* AlTaO4 (#36): r²SCAN V/N 11.9 A^3/atom [experiment: AlTaO4 (C2/m): volume = 11.73 Å³/atom (diffraction)]
* Mg2Ge3ZnS6 (#10): PET-OMAD-S (machine-learned potential) V/N 18.0 A^3/atom
* Pd4In (#74): r²SCAN+rVV10 V/N 15.8 A^3/atom
* AuSnSb (#216): DFT-LDA V/N 24.8 A^3/atom